Calculated properties

r2SCAN predicts that Cd1 Cu1 Ga1 Te3 in Cm, monoclinic has a bulk modulus B of 49 GPa.

PBEsol gives Ni3 Zr5 in P4/mmm, tetragonal a bulk modulus B of 130 GPa.

rVV10+SOC predicts that ordered In0.25Ga0.75P0.25Sb0.75 in P3m1, trigonal has a bulk modulus B of 45 GPa.

SevenNet-0 (machine-learned potential) gives AlAsO4 in Cmmm a bulk modulus B of 199 GPa. When AlAsO4 (low-quartz type, P3121) is measured, the bulk modulus is 36 GPa (single crystal, single-crystal X-ray diffraction in diamond-anvil cell).

HSE06 predicts that Ga1 Rh2 Ti1 in I4/mmm, tetragonal has a bulk modulus B of 223 GPa.

SevenNet-l3i5 (machine-learned potential) predicts that BeZnB in F-43m has a bulk modulus B of 136 GPa.

PBEsol gives AuBiAs in P3m1 a bulk modulus B of 76 GPa.

PBEsol predicts that Mo3 Nb1 W1 in R3m, rhombohedral has a bulk modulus B of 270 GPa.